DFT results

formula; symmetry; system; experiment; theory; remark; result
Nb6MnMg; Pm-3; -2.4% uniaxial strain along [111], other dimensions held; -; LDA (VWN); -; density of states within about 0.2 eV of the Fermi level 0.737 states/eV per atom
B19 MoIr; Pmma; -; -; DFT (PBEsol); -; "density of states within about 0.2 eV of the Fermi level 0.666 states/eV per atom; mean Fermi velocity 5.509 10⁵ m/s"
RuCoIr6; P4/mmm; at 5 GPa; -; DFT (r2SCAN); -; density of states within about 0.2 eV of the Fermi level 1.065 states/eV per atom
A15 Ta3Sn; -; at 6 GPa; -; hybrid DFT (HSE06); -; density of states within about 0.2 eV of the Fermi level 0.727 states/eV per atom
antifluorite Mg2Sn; Fm-3m; -; shear modulus 34.2 GPa (single crystal, isotropic average of measured single-crystal elastic constants), C11 82.4 GPa (sound velocities), C12 20.8 GPa (300 K), C44 36.6 GPa (300 K); DFT (PBEsol); -; "density of states within about 0.2 eV of the Fermi level 0.080 states/eV per atom; shear modulus (Hill average) 28.85 GPa; Young's modulus (Hill average) 71.03 GPa; elastic constant C11 76.80 GPa; elastic constant C12 27.62 GPa; elastic constant C44 32.10 GPa"
Cu2AuGaSe4; I-42m; +2% biaxial strain in the (100) plane; -; hybrid DFT (HSE06); doubtful: the average over energy may be far from the value at the Fermi level itself, and can even change the other way; density of states within about 0.2 eV of the Fermi level 0.466 states/eV per atom
ScTiMn4; F-43m; spins parallel; -; DFT (LDA); doubtful: a missing or small moment may come from starting with too little spin, or none; "density of states within about 0.2 eV of the Fermi level 1.518 states/eV per atom; largest spin moment on one atom 0.001 μB"
Hf2MoGa2; P4/mbm; -; -; DFT (r2SCAN); -; density of states within about 0.2 eV of the Fermi level 0.511 states/eV per atom
Mo4Co3Ir; Pmm2; at 2 GPa; -; DFT (PBEsol); -; density of states within about 0.2 eV of the Fermi level 0.913 states/eV per atom
MgRuCuZn; Pmmm; +2.4% biaxial strain in the (001) plane; -; hybrid DFT (HSE06); -; "density of states within about 0.2 eV of the Fermi level 0.257 states/eV per atom; mean Fermi velocity 7.201 10⁵ m/s"
Ni3Cu3Ga2; Pmmm; +3% biaxial strain in the (010) plane; -; hybrid DFT (HSE06); -; density of states within about 0.2 eV of the Fermi level 0.202 states/eV per atom
Co6SiGe3; Cm; -1.2% uniaxial strain along [001]; -; DFT (PBEsol); -; "density of states within about 0.2 eV of the Fermi level 0.449 states/eV per atom; energy relative to the unstrained cell 1.346 meV/atom; uniaxial stress, positive in tension -2.949 GPa"
Na6CdSn2; C2/m; at 6 GPa; -; DFT (PBEsol); -; density of states within about 0.2 eV of the Fermi level 0.167 states/eV per atom
hcp Fe; P63/mmc; +1% uniaxial strain along [1-100]; -; r2SCAN+rVV10; -; "density of states within about 0.2 eV of the Fermi level 1.131 states/eV per atom; mean Fermi velocity 3.771 10⁵ m/s; energy relative to the unstrained cell 1.551 meV/atom; uniaxial stress, positive in tension 5.069 GPa"
Ta5CN4; R-3m; at 1.5 GPa; -; DFT (PBEsol); -; density of states within about 0.2 eV of the Fermi level 0.371 states/eV per atom
NiCu5; P-3m1; -; -; TM; -; "density of states within about 0.2 eV of the Fermi level 0.441 states/eV per atom; spin polarisation near the Fermi level -10.89 %; largest spin moment on one atom 0.262 μB"